DFT results

Calculations on LiIrTe2 (space group P63/mmc) with r²SCAN (remark: doubtful) yield an average ε_∞ of 13.86 and a polarization-averaged long-wavelength refractive index of 3.722.
With BEEF-vdW, we obtain for aluminum hafnium zirconium nitride (Al₄HfZrN₄) (space group P2/m, No. 10) a bulk elastic modulus of 169 GPa.
Calculations on the Ti-Mo-Au compound Ti₂MoAu (space group Fm3̄m, No. 225) with PBEsol+SOC yield a V/N of 15.6 Å^3/atom.
With GGA-PBEsol, we obtain for magnesium cadmium mercury sulfide (MgCd₂HgS₄) (space group I4̄2m, No. 121) (remark: doubtful: two programs disagree under PBEsol) an isotropic average of the lattice thermal conductivity tensor at 300 K of 3.027 W m⁻¹ K⁻¹, a lattice thermal conductivity κ_L along c at 300 K of 2.559 W m⁻¹ K⁻¹ and an average κ_L at 300 K (isotopically pure) of 3.066 W m⁻¹ K⁻¹.
With r²SCAN, we obtain for the La-Sr-In compound La₂SrIn (space group P4/mmm, No. 123) (remark: doubtful) a mean density of states in a window of roughly ±0.2 eV centred on E_F of 1.396 states/eV per atom.
Calculations on titanium tantalum nitride (Ti₃TaN) (space group Pm3̄m, No. 221) with LDA yield a mean density of states in a window of roughly ±0.2 eV centred on E_F of 0.553 states/eV per atom.
With OFR2, we obtain for D022 MoNi₃ (space group I4/mmm, No. 139) a heat of formation of -0.07 eV per atom.
Calculations on the Co-Au-Sn compound CoAuSn₄ (space group P4/mmm, No. 123) with r²SCAN yield a heat of formation of 0.02 eV per atom.
With HSE, we obtain for the In-Sn compound InSn₂ (space group Pnnm, No. 58) (using the AuSn₂ cell parameters) (remark: doubtful) a mean density of states in a window of roughly ±0.2 eV centred on E_F of 0.541 states/eV per atom.
Calculations on silicon(II) chloride (space group Pnma, No. 62) with r2SCAN+D3(BJ) yield a V/N of 27.5 Å^3/atom. Experiment gives SiCl2 (C2/c) a volume of 30.35 Å³/atom (293 K, diffraction).
Calculations on CuHg₂GaTeS₃ (space group P1, No. 1) with HISS+SOC yield a calculated band-gap energy of 1.29 eV.
Calculations on BaZrAs₂O₈ (space group P3̄, No. 147) with MS0 yield a V/N of 16.0 Å^3/atom.